PBEsol+DMFT at 600 K, paramagnetic gives orthorhombic Ca2VO4 [#64] (double counting: following, kelvin: 600) a DMFT spectral gap in the paramagnetic state of 0.0 eV, a DFT+DMFT mass enhancement factor of 2.4, a Sommerfeld coefficient γ per formula unit from DMFT of 32.7 mJ/(mol K²), a maximum persistent local magnetic moment along one axis in the paramagnetic state (DMFT) of 0.7 μB and a largest DMFT instantaneous on-site magnetic moment (z component) of 1.57 μB.
PBEsol+DMFT at 1200 K with U = 7 eV and J = 0.7 eV, paramagnetic predicts that orthorhombic BaPrNiO4 [#65] (u: 7.0, j: 0.7, double counting: following, kelvin: 1200) (remark: 4f levels left out; 4f moments left out) has a DMFT spectral gap in the paramagnetic state of 0.3 eV, a maximum persistent local magnetic moment along one axis in the paramagnetic state (DMFT) of 1.5 μB and a largest DMFT instantaneous on-site magnetic moment (z component) of 1.67 μB.
PBEsol+DMFT at 600 K with no U on the anions, paramagnetic predicts that tetragonal FeTi2O6 [#136] (double counting: following, kelvin: 600) has a DMFT spectral gap in the paramagnetic state of 0.7 eV, a maximum persistent local magnetic moment along one axis in the paramagnetic state (DMFT) of 3.7 μB and a largest DMFT instantaneous on-site magnetic moment (z component) of 3.81 μB.
PBEsol+DMFT at 600 K with U = 6 eV, paramagnetic predicts that orthorhombic La2YMn3P3O3 [#67] (u: 6.0, double counting: following, kelvin: 600) has a DMFT spectral gap in the paramagnetic state of 0.6 eV, a maximum persistent local magnetic moment along one axis in the paramagnetic state (DMFT) of 4.3 μB and a largest DMFT instantaneous on-site magnetic moment (z component) of 4.38 μB.
PBEsol+DMFT at 600 K with a fixed double counting, paramagnetic gives tetragonal SrFeSi [#129] (double counting: fixed, kelvin: 600) a DMFT spectral gap in the paramagnetic state of 0.0 eV, a DFT+DMFT mass enhancement factor of 1.9, a Sommerfeld coefficient γ per formula unit from DMFT of 11.2 mJ/(mol K²), a maximum persistent local magnetic moment along one axis in the paramagnetic state (DMFT) of 1.0 μB and a largest DMFT instantaneous on-site magnetic moment (z component) of 2.01 μB.
PBEsol+DMFT at 600 K, paramagnetic predicts that orthorhombic Co2N [#58] (double counting: following, kelvin: 600) has a DMFT spectral gap in the paramagnetic state of 0.0 eV, a DFT+DMFT mass enhancement factor of 1.6, a Sommerfeld coefficient γ per formula unit from DMFT of 14.2 mJ/(mol K²), a maximum persistent local magnetic moment along one axis in the paramagnetic state (DMFT) of 0.3 μB and a largest DMFT instantaneous on-site magnetic moment (z component) of 1.56 μB.
PBEsol+DMFT at 600 K with a fixed double counting, paramagnetic predicts that CoBe5 [F-43m] (double counting: fixed, kelvin: 600) has a DMFT spectral gap in the paramagnetic state of 0.0 eV, a DFT+DMFT mass enhancement factor of 1.3, a Sommerfeld coefficient γ per formula unit from DMFT of 9.2 mJ/(mol K²), a maximum persistent local magnetic moment along one axis in the paramagnetic state (DMFT) of 0.2 μB and a largest DMFT instantaneous on-site magnetic moment (z component) of 1.28 μB.
PBEsol+DMFT at 600 K with a fixed double counting, paramagnetic predicts that tetragonal NiPd [#129] (double counting: fixed, kelvin: 600) has a DMFT spectral gap in the paramagnetic state of 0.0 eV, a DFT+DMFT mass enhancement factor of 2.2, a Sommerfeld coefficient γ per formula unit from DMFT of 34.0 mJ/(mol K²), a maximum persistent local magnetic moment along one axis in the paramagnetic state (DMFT) of 0.5 μB and a largest DMFT instantaneous on-site magnetic moment (z component) of 1.06 μB.
PBEsol+DMFT at 600 K with a fixed double counting, paramagnetic predicts that Heusler Co2MnSi [Fm-3m] (double counting: fixed, kelvin: 600) has a DMFT spectral gap in the paramagnetic state of 0.0 eV, a maximum persistent local magnetic moment along one axis in the paramagnetic state (DMFT) of 3.3 μB and a largest DMFT instantaneous on-site magnetic moment (z component) of 3.50 μB. In experiments on Co2MnSi (full-Heusler, Fm-3m), the band gap is 0 eV (metallic, no gap).
PBEsol+DMFT at 600 K, paramagnetic gives LiMgMn6O8 [Fm-3m] (double counting: following, kelvin: 600) a DMFT spectral gap in the paramagnetic state of 0.0 eV, a maximum persistent local magnetic moment along one axis in the paramagnetic state (DMFT) of 4.7 μB and a largest DMFT instantaneous on-site magnetic moment (z component) of 4.72 μB.
PBEsol+DMFT at 600 K, paramagnetic gives trigonal LaCoBr [#164] (double counting: following, kelvin: 600) a DMFT spectral gap in the paramagnetic state of 0.0 eV, a DFT+DMFT mass enhancement factor of 1.6, a Sommerfeld coefficient γ per formula unit from DMFT of 14.2 mJ/(mol K²), a maximum persistent local magnetic moment along one axis in the paramagnetic state (DMFT) of 0.3 μB and a largest DMFT instantaneous on-site magnetic moment (z component) of 1.45 μB.
PBEsol+DMFT at 600 K with a fixed double counting, paramagnetic predicts that cubic Mn5Co8Ge3 [#221] (double counting: fixed, kelvin: 600) has a DMFT spectral gap in the paramagnetic state of 0.0 eV, a maximum persistent local magnetic moment along one axis in the paramagnetic state (DMFT) of 3.5 μB and a largest DMFT instantaneous on-site magnetic moment (z component) of 3.68 μB.
PBEsol+DMFT at 600 K with U = 7.4 eV and a fixed double counting, paramagnetic predicts that tetragonal Ni9Bi [#139] (u: 7.4, double counting: fixed, kelvin: 600) has a DMFT spectral gap in the paramagnetic state of 0.0 eV, a DFT+DMFT mass enhancement factor of 1.9, a Sommerfeld coefficient γ per formula unit from DMFT of 137.6 mJ/(mol K²), a maximum persistent local magnetic moment along one axis in the paramagnetic state (DMFT) of 0.3 μB and a largest DMFT instantaneous on-site magnetic moment (z component) of 1.04 μB.
PBEsol+DMFT at 600 K, paramagnetic predicts that cubic Ba2CrOsO6 [#225] (double counting: following, kelvin: 600) has a DMFT spectral gap in the paramagnetic state of 0.0 eV, a maximum persistent local magnetic moment along one axis in the paramagnetic state (DMFT) of 2.5 μB and a largest DMFT instantaneous on-site magnetic moment (z component) of 2.82 μB.
PBEsol+DMFT at 600 K with a fixed double counting, paramagnetic predicts that thiospinel Ni2CoS4 [Fd-3m] has a DMFT spectral gap in the paramagnetic state of 0.0 eV, a DFT+DMFT mass enhancement factor of 1.4, a Sommerfeld coefficient γ per formula unit from DMFT of 11.1 mJ/(mol K²), a largest DMFT instantaneous on-site magnetic moment (z component) of 1.60 μB and a maximum persistent local magnetic moment along one axis in the paramagnetic state (DMFT) of 0.4 μB. In the lab, it shows a band gap of 0 eV (spinel, metallic, no gap).
PBEsol+DMFT at 600 K with a fixed double counting, paramagnetic gives pentlandite-type Co8RuS8 a DMFT spectral gap in the paramagnetic state of 0.0 eV, a DFT+DMFT mass enhancement factor of 1.5, a Sommerfeld coefficient γ per formula unit from DMFT of 31.1 mJ/(mol K²), a largest DMFT instantaneous on-site magnetic moment (z component) of 1.46 μB and a maximum persistent local magnetic moment along one axis in the paramagnetic state (DMFT) of 0.2 μB.
PBEsol+DMFT at 600 K, paramagnetic predicts that monoclinic NiFeO(AsO4) [#15] (double counting: following, kelvin: 600) has a DMFT spectral gap in the paramagnetic state of 3.2 eV, a maximum persistent local magnetic moment along one axis in the paramagnetic state (DMFT) of 4.7 μB and a largest DMFT instantaneous on-site magnetic moment (z component) of 4.75 μB.
PBEsol+DMFT at 600 K with a fixed double counting, paramagnetic gives rhombohedral Mn2CoGa [#166] (double counting: fixed, kelvin: 600) a DMFT spectral gap in the paramagnetic state of 0.0 eV, a maximum persistent local magnetic moment along one axis in the paramagnetic state (DMFT) of 3.2 μB and a largest DMFT instantaneous on-site magnetic moment (z component) of 3.44 μB. In experiments on Mn2CoGa (F-43m), the band gap is 0 eV (metallic, no gap).
PBEsol+DMFT at 600 K with a fixed double counting, paramagnetic gives trigonal Ba2CoRuO6 [#164] (double counting: fixed, kelvin: 600) a DMFT spectral gap in the paramagnetic state of 0.3 eV, a maximum persistent local magnetic moment along one axis in the paramagnetic state (DMFT) of 1.9 μB and a largest DMFT instantaneous on-site magnetic moment (z component) of 2.31 μB.
PBEsol+DMFT at 600 K with a fixed double counting, paramagnetic gives Co3S8 [R-3] (double counting: fixed, kelvin: 600) a DMFT spectral gap in the paramagnetic state of 0.0 eV, a DFT+DMFT mass enhancement factor of 1.5, a Sommerfeld coefficient γ per formula unit from DMFT of 15.4 mJ/(mol K²), a maximum persistent local magnetic moment along one axis in the paramagnetic state (DMFT) of 0.3 μB and a largest DMFT instantaneous on-site magnetic moment (z component) of 1.37 μB.
PBEsol+DMFT at 600 K, paramagnetic gives YMnFeO4 [C2/m] (double counting: following, kelvin: 600) a DMFT spectral gap in the paramagnetic state of 3.4 eV, a maximum persistent local magnetic moment along one axis in the paramagnetic state (DMFT) of 4.8 μB and a largest DMFT instantaneous on-site magnetic moment (z component) of 4.79 μB.
PBEsol+DMFT at 600 K with a fixed double counting, paramagnetic gives tetragonal CaFeNiAs2 [#119] (double counting: fixed, kelvin: 600) a DMFT spectral gap in the paramagnetic state of 0.0 eV, a maximum persistent local magnetic moment along one axis in the paramagnetic state (DMFT) of 1.4 μB and a largest DMFT instantaneous on-site magnetic moment (z component) of 2.12 μB.
PBEsol+DMFT at 600 K with a fixed double counting, paramagnetic predicts that hexagonal LaNi2Pt3 [#191] (double counting: fixed, kelvin: 600) has a DMFT spectral gap in the paramagnetic state of 0.0 eV, a DFT+DMFT mass enhancement factor of 1.3, a Sommerfeld coefficient γ per formula unit from DMFT of 15.6 mJ/(mol K²), a maximum persistent local magnetic moment along one axis in the paramagnetic state (DMFT) of 0.2 μB and a largest DMFT instantaneous on-site magnetic moment (z component) of 1.04 μB.
PBEsol+DMFT at 600 K, paramagnetic gives CsV2HS2 [P4/mmm] (double counting: following, kelvin: 600) a DMFT spectral gap in the paramagnetic state of 0.0 eV, a maximum persistent local magnetic moment along one axis in the paramagnetic state (DMFT) of 1.9 μB and a largest DMFT instantaneous on-site magnetic moment (z component) of 2.43 μB.
PBEsol+DMFT at 600 K with a fixed double counting, paramagnetic predicts that Ni3Fe3O8 [R-3m] (double counting: fixed, kelvin: 600) has a DMFT spectral gap in the paramagnetic state of 0.0 eV, a maximum persistent local magnetic moment along one axis in the paramagnetic state (DMFT) of 3.9 μB and a largest DMFT instantaneous on-site magnetic moment (z component) of 4.00 μB.
PBEsol+DMFT at 600 K, paramagnetic predicts that MnFeO2(OH)2 [Fdd2] (double counting: following, kelvin: 600) has a DMFT spectral gap in the paramagnetic state of 1.7 eV, a maximum persistent local magnetic moment along one axis in the paramagnetic state (DMFT) of 4.7 μB and a largest DMFT instantaneous on-site magnetic moment (z component) of 4.75 μB.
PBEsol+DMFT at 600 K with a fixed double counting, paramagnetic gives monoclinic VO2 [#14] (double counting: fixed, kelvin: 600) a DMFT spectral gap in the paramagnetic state of 0.0 eV, a DFT+DMFT mass enhancement factor of 2.4, a Sommerfeld coefficient γ per formula unit from DMFT of 24.9 mJ/(mol K²), a maximum persistent local magnetic moment along one axis in the paramagnetic state (DMFT) of 1.0 μB and a largest DMFT instantaneous on-site magnetic moment (z component) of 1.71 μB. When VO2 (monoclinic) is measured, the band gap is 0.6 eV (semiconducting phase, approximate value).
PBEsol+DMFT at 600 K with a fixed double counting, paramagnetic predicts that Li2Fe3Ni9SiP6 [P-6] (double counting: fixed, kelvin: 600) has a DMFT spectral gap in the paramagnetic state of 0.0 eV, a DFT+DMFT mass enhancement factor of 2.2, a Sommerfeld coefficient γ per formula unit from DMFT of 92.4 mJ/(mol K²), a maximum persistent local magnetic moment along one axis in the paramagnetic state (DMFT) of 1.1 μB and a largest DMFT instantaneous on-site magnetic moment (z component) of 2.02 μB.
PBEsol+DMFT at 600 K, paramagnetic predicts that rhombohedral LaPdO3 [#167] (double counting: following, kelvin: 600) has a DMFT spectral gap in the paramagnetic state of 0.0 eV, a DFT+DMFT mass enhancement factor of 1.5, a Sommerfeld coefficient γ per formula unit from DMFT of 6.3 mJ/(mol K²), a maximum persistent local magnetic moment along one axis in the paramagnetic state (DMFT) of 0.2 μB and a largest DMFT instantaneous on-site magnetic moment (z component) of 1.18 μB.
PBEsol+DMFT at 600 K, paramagnetic gives tetragonal Tl2CoPdF6 [#123] (double counting: following, kelvin: 600) a DMFT spectral gap in the paramagnetic state of 3.0 eV, a maximum persistent local magnetic moment along one axis in the paramagnetic state (DMFT) of 2.9 μB and a largest DMFT instantaneous on-site magnetic moment (z component) of 2.94 μB.
PBEsol+DMFT at 600 K, paramagnetic predicts that rhombohedral LiCuFe4O8 [#160] (double counting: following, kelvin: 600) has a DMFT spectral gap in the paramagnetic state of 0.0 eV, a maximum persistent local magnetic moment along one axis in the paramagnetic state (DMFT) of 4.7 μB and a largest DMFT instantaneous on-site magnetic moment (z component) of 4.69 μB.
PBEsol+DMFT at 600 K, paramagnetic gives rhombohedral YFe(BO3)2 [#155] (double counting: following, kelvin: 600) a DMFT spectral gap in the paramagnetic state of 4.2 eV, a maximum persistent local magnetic moment along one axis in the paramagnetic state (DMFT) of 4.7 μB and a largest DMFT instantaneous on-site magnetic moment (z component) of 4.77 μB.